Computed values

Compound, Space group, System, Method, Remark, Result, lab value
Ce2IrRh5B2, #139, -, DFT (r2SCAN), -, calculated band-gap energy 0.00 eV, -
211 MAX phase Nb2AlC, -, under +3.6% shear between [1-100] and [11-20], LAK, -, calculated band-gap energy 0.00 eV, "unstrained Nb2AlC (MAX phase, P63/mmc): band gap = 0 eV (a metal, no gap)"
KMn3O6, #12, -, DFT (r2SCAN), -, D_calc 3.710 g cm⁻³; mean nearest-neighbour distance 1.999 Å; lattice constant a 4.919 Å; length of lattice vector b 8.510 Å; unit cell dimension c 6.617 Å; β angle of the conventional unit cell 104.2 deg, -
AlGaTe2, #8, biaxially strained by -3% in the (001) plane, DFT-LDA, doubtful, electron band mass 0.26 m_0, -
Mn4CoNi7Al4, #215, -, SevenNet-0 (machine-learned potential), without LO-TO splitting, highest phonon wavenumber at q = 0 (without LO–TO splitting) 281 cm⁻¹, -
CoMn2NbO6, #1, -, r²SCANh, -, magnetic moment per atom 0.20 Bohr magnetons per atom, -
W5CoRu5Pt, Imm2, on the lattice of Nb5CoRu5Pt, DFT-LDA, -, magnetic moment per atom 0.09 Bohr magnetons per atom, -
IrSb2, Fm-3m, -, PET-MAD-S 1.6 (machine-learned potential), -, isotropic aggregate V_P 3.706 km s⁻¹; transverse sound velocity v_t of the polycrystalline aggregate 1.470 km s⁻¹; Debye temperature Θ_D from the average sound velocity 175.8 K, -
Rb2PdSSe, C2/m, C2/m order with 50% unlike pairs, DFT (PBEsol), doubtful, electron band mass 0.67 m_0, -
SnSeO5, #15, at 1.5 GPa, DFT (PBEsol), -, atomic volume 14.0 Å^3/atom, -
NiAs-type AlAs, P63/mmc, -1% biaxial strain in the (0001) plane, CHGNet 0.3.0 (machine-learned potential), -, atomic volume 18.4 Å^3/atom, unstrained AlAs (F-43m): volume = 22.67 Å³/atom (diffraction)
AuAg, #129, -, SCAN+rVV10, -, electronic DOS in a window of about ±0.2 eV centered on the Fermi energy 0.266 states/eV per atom; relative energy vs. the P21/m polymorph 47.39 meV atom⁻¹, -
CaMgCu2As2, #164, -, MACE-MPA-0 (machine-learned potential), -, G_H 24.30 GPa; Hill Young's modulus E_H 64.26 GPa; C11 136.0 GPa; C12 59.73 GPa; C13 38.03 GPa; C33 58.90 GPa, -
WMoCo3Al3, #25, -, MS-PBEl, -, electronic DOS in a window of about ±0.2 eV centered on the Fermi energy 0.488 states/eV per atom; near-E_F spin polarization 7.92 %; highest spin moment of any atom 1.764 μ_B, -
Ti6W5Co, #71, -, SevenNet-l3i5 (machine-learned potential), without LO-TO splitting, highest phonon wavenumber at q = 0 (without LO–TO splitting) 251 cm⁻¹, -
MgCo2BiO6, #146, at 12 GPa, TM, -, electronic DOS in a window of about ±0.2 eV centered on the Fermi energy 0.357 states/eV per atom, -